DFT results

Q: What does DFT-r2SCAN give for ZnLaAg2 (R-3m, no. 166) (same cell size and shape as MgLaAg2) (remark: without LO-TO splitting)?
A: The highest-frequency Γ mode without LO–TO splitting is 131 cm^-1.

Task: estimate the DFT-PBEsol result for SrRhZnAl2 (I4mm) (remark: without LO-TO splitting).
Answer: highest-frequency Γ mode without LO–TO splitting 310 cm^-1

Q: What does DFT-PBEsol give for Ca6Se3O2 (C2/m, no. 12) (ε_biax = +1% in the (001) plane) (remark: without LO-TO splitting)?
A: The highest-frequency Γ mode without LO–TO splitting is 296 cm^-1.

Task: estimate the CHGNet 0.3.0 (machine-learned potential) result for delta′-niobium nitride (P63/mmc, no. 194) (+1.5% axial strain along [1-100] at fixed cross-section) (remark: without LO-TO splitting).
Answer: highest-frequency Γ mode without LO–TO splitting 565 cm^-1

Q: What does DFT-HSE06 give for YScO4 (Cm, no. 8) (pressure: 3 GPa) (remark: without LO-TO splitting)?
A: The highest-frequency Γ mode without LO–TO splitting is 1020 cm^-1.

Q: What does GFN1-xTB (tight binding) give for Ga3P2As (I-4m2) (-2% biaxial strain in the (001) plane) (remark: without LO-TO splitting)?
A: The highest-frequency Γ mode without LO–TO splitting is 339 cm^-1.

Q: What does DFT-r2SCAN give for V4GaSnC2 (P-6m2, no. 187) (remark: without LO-TO splitting)?
A: The highest-frequency Γ mode without LO–TO splitting is 670 cm^-1.

Task: estimate the PET-OMat-S (machine-learned potential) result for CdPb3Te4 (Pmm2, no. 25) (same cell size and shape as CdHg3Te4) (remark: without LO-TO splitting).
Answer: highest-frequency Γ mode without LO–TO splitting 165 cm^-1

Q: What does PET-OMat-S+D3(BJ) (machine-learned potential) give for GeBiTe2Se (C2, no. 5) (ε_biax = +0.5% in the (001) plane) (remark: without LO-TO splitting)?
A: The highest-frequency Γ mode without LO–TO splitting is 289 cm^-1.

Q: What does PET-OMAD-S (machine-learned potential) give for CaMgSn (P4/nmm, no. 129) (remark: without LO-TO splitting)?
A: The highest-frequency Γ mode without LO–TO splitting is 249 cm^-1.

Q: What does r²SCAN+D3(BJ) give for lead tetrachloride (PbCl4) (C2/c, no. 15) (pressure: 4.5 GPa) (remark: without LO-TO splitting)?
A: The highest-frequency Γ mode without LO–TO splitting is 356 cm^-1.

Task: estimate the PET-OMAD-S (machine-learned potential) result for Cu2SiSe3 (Cmc21) (remark: without LO-TO splitting).
Answer: highest-frequency Γ mode without LO–TO splitting 417 cm^-1

Task: estimate the PET-MAD-S 1.6+D3(BJ) (machine-learned potential) result for SiAsS (P-1, no. 2) (ε_[100] = +2.4%, uniaxial) (remark: without LO-TO splitting).
Answer: highest-frequency Γ mode without LO–TO splitting 524 cm^-1

Q: What does SevenNet-0 (machine-learned potential) give for La2Au (Fm-3m) (remark: without LO-TO splitting)?
A: The highest-frequency Γ mode without LO–TO splitting is 87 cm^-1.

Q: What does DFT-r2SCAN give for ordered Ga0.6In0.4P0.8Sb0.2 (Cm, no. 8) (same cell size and shape as Ga3In2As4Sb) (remark: without LO-TO splitting)?
A: The highest-frequency Γ mode without LO–TO splitting is 322 cm^-1.

Task: estimate the DFT-r2SCAN result for Ta2CO (P4/mmm) (on the lattice of Zr2CO) (remark: without LO-TO splitting).
Answer: highest-frequency Γ mode without LO–TO splitting 389 cm^-1

Task: estimate the DFT-PBEsol result for YCo4Ga (F-43m, no. 216) (ε_[001] = -2%, uniaxial) (remark: without LO-TO splitting).
Answer: highest-frequency Γ mode without LO–TO splitting 324 cm^-1

Task: estimate the DFT-r2SCAN result for ordered In0.5Ga0.5P (Cmmm, no. 65) (pressure: 1.5 GPa) (remark: without LO-TO splitting).
Answer: highest-frequency Γ mode without LO–TO splitting 389 cm^-1
In the lab, In0.5Ga0.5P (alloy, F-43m) at ambient pressure shows a highest zone-centre phonon of 372 cm⁻¹ (infrared transmission).

Task: estimate the GFN1-xTB (tight binding) result for Bi3SbSe2Te4 (R3m, no. 160) (remark: without LO-TO splitting).
Answer: highest-frequency Γ mode without LO–TO splitting 218 cm^-1

Task: estimate the DFT-r2SCAN result for GaAlP2 (P-4m2) (-0.8% biaxial strain in the (110) plane) (remark: without LO-TO splitting).
Answer: highest-frequency Γ mode without LO–TO splitting 464 cm^-1

Q: What does DFT-PBEsol give for CoIn2 (P4/mmm, no. 123) (remark: without LO-TO splitting)?
A: The highest-frequency Γ mode without LO–TO splitting is 235 cm^-1.

Task: estimate the DFT (LDA) result for thallium tin trichloride (TlSnCl3) (R-3, no. 148) (remark: without LO-TO splitting).
Answer: highest-frequency Γ mode without LO–TO splitting 240 cm^-1

Q: What does SevenNet-0 (machine-learned potential) give for NbCo2Ti (Fm-3m, no. 225) (remark: without LO-TO splitting)?
A: The highest-frequency Γ mode without LO–TO splitting is 151 cm^-1.

Q: What does DFT-r2SCAN give for HfCo2Cu (P4/mmm) (remark: without LO-TO splitting)?
A: The highest-frequency Γ mode without LO–TO splitting is 261 cm^-1.